DFT results

When hexagonal Al$_5$C$_3$N [P6$_3$mc] is calculated with PET-MAD-S 1.6 (machine-learned potential), the volume per atom is 11.3 Å³ per atom. As measured, it has a volume of 11.22 Å³/atom (diffraction). When Mg4SeTe3 [P-6m2] is calculated with PET-OMat-S (machine-learned potential), the volume per atom is 25.3 Å³ per atom.